DFT results

crystal & symmetry & system & measured & functional & remark & result \\
\hline
orthorhombic ordered PtSn$_{0.5}$Si$_{0.5}$ & Pmn2$_1$ & - & - & GGA-PBEsol & - & lattice constant a 3.579 Å; lattice constant b 6.263 Å; lattice constant c 6.069 Å; density 13.11 g/cm³; mean distance to the nearest neighbour 2.534 Å; shortest distance between two atoms 2.450 Å \\
testibiopalladite (PdSbTe) & - & - & a = 6.533 Å & GGA-PBE & - & lattice constant a 6.644 Å; density 8.058 g/cm³; mean distance to the nearest neighbour 2.744 Å; shortest distance between two atoms 2.728 Å \\
calcite LuBO3 & R-3c & Cl substituting for O, 5.56% Cl & - & GGA-PBEsol & doubtful: the cell's symmetry or starting geometry may have kept it from a lower structure & lattice constant a 5.034 Å; lattice constant c 16.08 Å; mean distance from the doped site to its nearest neighbour 1.880 Å; change in volume per atom 3.566 % \\
cubic Cu & Fm-3m & substitutional Pd impurity, on 1 of 27 sublattice sites & - & GGA-PBEsol & - & lattice constant a 3.582 Å; mean distance from the doped site to its 12 nearest neighbours 2.562 Å; change in volume per atom 1.376 % \\
monoclinic MgZn$_5$S$_6$ & Cm & - & - & GGA-PBE & - & lattice constant a 14.36 Å; lattice constant b 3.877 Å; lattice constant c 9.243 Å \\
trigonal Ga$_3$NAs$_2$ & P3m1 & Se at the As position (site 1 of 2), on 1 of 8 sublattice sites & - & LDA & - & lattice constant a 3.724 Å; lattice constant c 9.194 Å; mean distance from the doped site to its 4 nearest neighbours 2.463 Å; change in volume per atom 0.798 % \\
tetragonal Ba$_2$NbTiO$_6$ & P4/mmm & P at the O position (next to 2 Ti), on 1 of 24 sublattice sites & - & GGA-PBEsol & - & lattice constant a 5.720 Å; lattice constant c 4.149 Å; mean distance from the doped site to its 2 nearest neighbours 2.249 Å; change in volume per atom 3.259 % \\
monoclinic ordered Ge$_{0.5}$Si$_{0.5}$O$_2$ & C2 & Al at the Si position, Al doping level: 12.5% & - & r²SCAN & - & lattice constant a 8.944 Å; lattice constant b 5.061 Å; lattice constant c 8.431 Å; mean distance from the doped site to its 4 nearest neighbours 1.732 Å; change in volume per atom 1.639 % \\
rhombohedral AgCu$_3$O$_2$ & R-3m & Li at the Ag position, on 1 of 4 sublattice sites & - & GGA-PBE & doubtful & lattice constant a 5.854 Å; lattice constant c 8.646 Å \\
orthorhombic FeSbAs & Pmn2$_1$ & - & - & GGA-PBE & - & lattice constant a 3.046 Å; lattice constant b 5.564 Å; lattice constant c 6.270 Å \\
monoclinic TiS$_3$ & P2$_1$/m & - & a = 4.973, b = 3.405, c = 8.815 Å (powder XRD at room temperature, on the paper's own axes) & r2SCAN+D3(BJ) & - & lattice constant a 4.977 Å; lattice constant b 3.398 Å; lattice constant c 8.780 Å \\
SnGe3 & P3m1 & - & - & GGA-PBEsol & - & lattice constant a 4.152 Å; lattice constant c 6.877 Å \\
orthorhombic ordered Sn$_{0.5}$Si$_{0.5}$O$_2$ & Cmmm & Ag at the Si position, on 1 of 4 sublattice sites & - & GGA-PBEsol & - & lattice constant a 6.372 Å; lattice constant b 6.483 Å; lattice constant c 3.033 Å; mean distance from the doped site to its 6 nearest neighbours 2.072 Å; change in volume per atom 4.917 % \\
trigonal ordered Ge$_{0.125}$Si$_{0.875}$C & P3m1 & - & - & GGA-PBE & - & lattice constant a 3.119 Å; lattice constant c 20.43 Å \\
monoclinic ordered CdS$_{0.2}$Te$_{0.8}$ & Cm & - & - & GGA-PBE & - & lattice constant a 7.936 Å; lattice constant b 4.591 Å; lattice constant c 18.90 Å; density 5.380 g/cm³; mean distance to the nearest neighbour 2.772 Å; mean distance from S to its 4 nearest neighbours 2.684 Å \\
hexagonal WTiSe$_2$Te$_2$ & P-6m2 & - & - & rev-vdW-DF2 & - & lattice constant a 3.453 Å; lattice constant c 13.68 Å \\
trigonal SnSi$_2$Ge$_3$ & P3m1 & - & - & GGA-PBEsol & - & lattice constant a 4.066 Å; lattice constant c 9.952 Å \\
rhombohedral BiSbSeTe$_2$ & R3m & - & - & PBE+D3(BJ) & - & lattice constant a 4.241 Å; lattice constant c 29.28 Å; density 7.264 g/cm³; mean distance to the nearest neighbour 2.977 Å; mean spacing of the layers 9.759 Å \\
rhombohedral PbSnSe$_2$ & R-3m & - & - & GGA-PBEsol & - & lattice constant a 4.259 Å; lattice constant c 20.89 Å \\
rock-salt ScN & Fm-3m & S at the N position, on 1 of 16 sublattice sites & - & GGA-PBEsol & - & lattice constant a 4.517 Å; mean distance from the doped site to its 6 nearest neighbours 2.402 Å; change in volume per atom 3.092 % \\
trigonal TiSiC$_2$ & P3m1 & Bi at the Si position (site 1 of 3), Bi doping level: 16.7% & - & GGA-PBEsol & - & lattice constant a 3.231 Å; lattice constant c 16.39 Å; mean distance from the doped site to its 4 nearest neighbours 2.343 Å; change in volume per atom 6.451 % \\
tetragonal ordered Cs$_{0.5}$K$_{0.5}$F & P4/mmm & - & - & r²SCAN & - & lattice constant a 4.067 Å; lattice constant c 5.733 Å; density 3.677 g/cm³; mean distance to the nearest neighbour 2.867 Å; shortest distance between two atoms 2.867 Å \\
monoclinic Ag$_3$Zn$_3$Sn$_2$ & Pm & Al at the Zn position (site 1 of 3), 16.7% Al-doped, at a (010) biaxial strain of -0.5% (ordered structure's axes) & - & GGA-PBEsol & - & lattice constant a 5.566 Å; lattice constant b 4.355 Å; lattice constant c 6.093 Å; mean distance from the doped site to its 10 nearest neighbours 2.849 Å; change in volume per atom 0.913 % \\
SiO2 & C2 & - & - & GGA-PBE & - & lattice constant a 7.664 Å; lattice constant b 12.06 Å; lattice constant c 4.963 Å \\
trigonal In$_2$GaP$_2$As & P3m1 & Cd at the In position (site 4 of 4), on 1 of 12 sublattice sites & - & GGA-PBEsol & - & lattice constant a 4.074 Å; lattice constant c 20.36 Å; mean distance from the doped site to its 4 nearest neighbours 2.525 Å; change in volume per atom -0.386 % \\
6R-CaSi$_2$ & R-3m & Al at the Si position (site 1 of 2), on 1 of 16 sublattice sites & - & GGA-PBEsol & - & lattice constant a 3.883 Å; lattice constant c 29.80 Å; mean distance from the doped site to its 3 nearest neighbours 2.400 Å; change in volume per atom 1.379 % \\
tetragonal SnSi$_5$Ge$_6$ & P-4m2 & Al at the Si position (site 3 of 3), Al doping level: 20% & - & GGA-PBE & - & lattice constant a 4.001 Å; lattice constant c 17.62 Å; mean distance from the doped site to its 4 nearest neighbours 2.523 Å; change in volume per atom 1.808 % \\
cubic Mn$_4$N & Pm-3m & O at the N position, O doping level: 25% & - & GGA-PBEsol & doubtful & lattice constant a 3.689 Å; mean distance from the doped site to its 6 nearest neighbours 1.857 Å; change in volume per atom 0.287 % \\
vulcanite CuTe & Pmmn & - & a = 3.1, b = 4.02, c = 6.86 Å (diffraction, on the paper's own axes), density = 7.09 g/cm³ (orthorhombic, 298 K) & r2SCAN+D3(BJ) & - & lattice constant a 3.195 Å; lattice constant b 3.978 Å; lattice constant c 7.037 Å; density 7.099 g/cm³; mean distance to the nearest neighbour 2.584 Å; mean spacing of the layers 7.037 Å \\
monoclinic Ta$_2$Nb$_3$TiC$_6$ & Pm & Cl at the C position (next to 1 Nb, 4 Ta and 1 Ti), Cl doping level: 8.33% & - & r²SCAN & - & lattice constant a 5.523 Å; lattice constant b 3.201 Å; lattice constant c 7.830 Å; mean distance from the doped site to its 6 nearest neighbours 2.501 Å; change in volume per atom 4.391 % \\
rhombohedral ordered Si$_{1.5}$Ge$_{1.5}$N$_4$ & R3 & - & - & GGA-PBEsol & - & lattice constant a 9.373 Å; lattice constant c 5.755 Å \\
α-NaVO$_3$ & - & - & a = 10.543, b = 9.458, c = 5.876 Å (powder XRD, on the paper's own axes), density = 2.91 g/cm³ (α, monoclinic, single crystal, directly measured) & GGA-PBE & - & lattice constant a 10.82 Å; lattice constant b 9.772 Å; lattice constant c 5.977 Å; density 2.730 g/cm³; mean distance to the nearest neighbour 1.830 Å; β of the conventional cell 110.2 ° \\